CaBe2Ge2-type LaIr2Si2
functional: PBE
remark: doubtful
density of states within about 0.2 eV of the Fermi level: 0.603 states/eV per atom

MoAg in Cmmm, -1.6% biaxial strain in the (001) plane
functional: PET-OMat-S (machine-learned potential)
energy relative to the unstrained cell: 8.388 meV/atom
mean in-plane stress, positive in tension: -5.316 GPa

RuCo2NiSi4 in No. 166
functional: MACE-MPA-0 (machine-learned potential)
lowest optical phonon at the zone centre (negative if imaginary): 51.51 cm⁻¹

SrTiN2 in No. 129
functional: r²SCAN
remark: doubtful
mean electron mass: 0.29 m_e

ZrAl3-type MnPd3, spins alternating (100) planes
functional: PBE
remark: doubtful
density of states within about 0.4 eV of the Fermi level: 0.767 states/eV per atom

zinc telluride
functional: bond-order (force field)
volume: 27.4 Å³/atom
expt.: volume = 28.22 Å³/atom (diffraction)

CoFe3 in No. 123, -0.75% biaxial strain in the (001) plane
functional: PBE
net moment: 2.26 μB/atom
expt.: unstrained CoFe3 (phase not stated): saturation moment per atom = 2.5 μB (approximate peak value of Fe-Co alloys near this composition)

molybdenum mononitride in No. 194, -2% biaxial strain in the (0001) plane
functional: rSCAN
density of states at the Fermi level: 0.330 states/eV per atom